Calculated properties

Formula; Symmetry; Case; Theory; Remark; Volume [Å³/atom]; experiment
Hf2ZrSe4Te2; Cm, no. 8; under 4 GPa; r²SCAN+D3(BJ); -; 24.7; -
AgTeS2; Pmn21; at 3 GPa; DFT (PBEsol); -; 21.3; -
cubic Pb2ScNbO6; Fm-3m, no. 225; -; HSE06 hybrid DFT; -; 13.4; -
ErMoN2; R-3m, no. 166; -; r2SCAN meta-GGA; "not the ground state; doubtful: the cell isn't fully relaxed"; 11.6; -
HfTi2Cr2N5; R3m, no. 160; (10-10)-plane biaxial strain: -1.2%; DFT (PBEsol); -; 9.2; -
beta-Bi2O3; -; +0.5% strain applied along the [110] axis; r2SCAN meta-GGA; -; 17.4; unstrained Bi2O3 (P-421c): volume = 16.88 Å³/atom (diffraction)
Cs2RbTl3I6; C2/m, no. 12; -; DFT (PBEsol); -; 46.8; -
hexagonal diamond Si; P63/mmc; -1.2% biaxial strain in the (11-20) plane; SCC-DFTB (tight binding); -; 20.0; unstrained Si (Fd-3m): volume = 20.02 Å³/atom (298 K, diffraction)
TiW2Mn; P4/nmm, no. 129; (001)-plane biaxial strain: +2.4%; SevenNet-l3i5 (machine-learned potential); -; 15.1; -
Pt3Al; Pm-3m, no. 221; (110)-plane biaxial strain: -1.6%; DFT (PBEsol); -; 14.3; -
BiTe; Fm-3m, no. 225; (001)-plane biaxial strain: +1.5%; PET-OMat-S (machine-learned potential); -; 34.7; unstrained BiTe (Fm-3m): volume = 33.85 Å³/atom (diffraction)
AuBe5-type UNi5; -; (111)-plane biaxial strain: +1.5%; r²SCAN+SOC; -; 12.7; -
V4Pt5Pd; P4/mmm, no. 123; -; DFT (PBEsol); -; 14.0; -
ordered InTe0.5Se0.25S0.25; R3m, no. 160; (0001)-plane biaxial strain: +1.5%; r²SCAN+D4; -; 32.5; -
ordered Ga0.5Al0.5P0.25As0.75; P3m1, no. 156; +1% strain applied along the [0001] axis; PBEsol+D3(BJ); -; 21.9; -
ordered NiSi0.5Ge0.5; Fm-3m, no. 225; under 12 GPa; DFT (PBEsol); -; 11.1; -